Calculated properties

Ta6MoRh [Cmmm, orthorhombic]; r2SCAN-L; formation energy per atom -0.17 eV per atom
MnCo2In3 [Cmmm]; hybrid DFT (HSE06) (remark: doubtful: the cell isn't fully relaxed); formation energy per atom -0.08 eV per atom
Ba2SrGa3 [P-1, triclinic]; DFT (PBEsol); formation energy per atom -0.41 eV per atom
RuAl [P4/mmm, tetragonal]; DFT (PBEsol); formation energy per atom -0.64 eV per atom; vs observed: RuAl (Pm-3m): formation enthalpy -0.643 eV per atom (give or take 0.017, by direct synthesis calorimetry)
Ga4TeSeS2 [Cm]; MS2 (remark: doubtful: it includes the strain energy of another functional's geometry); formation energy per atom -0.55 eV per atom
Ni3Si [P6_3/mmc, hexagonal]; hybrid DFT (HSE06) (remark: doubtful: it includes the strain energy of another functional's geometry); formation energy per atom -0.37 eV per atom; vs observed: Ni3Si (Pm-3m): formation enthalpy -35.5 kcal/mol (298 K)
Ba2Mg2AlGa5 [C222, orthorhombic]; DFT (PBEsol) (remark: doubtful: it relaxed to a cell whose proportions differ from the given one's by over 8%); formation energy per atom -0.40 eV per atom
ScAg5 [F-43m, cubic]; DFT (PBEsol); formation energy per atom -0.07 eV per atom